How well do first-principles methods describe tetragonal BaGd2Mn2O7 (P42/mnm)?

Volume. Measurements give 13.17 Å³/atom (diffraction). Calculations give 12.86 Å³/atom with r2SCAN+U and 12.75 Å³/atom with r2SCAN.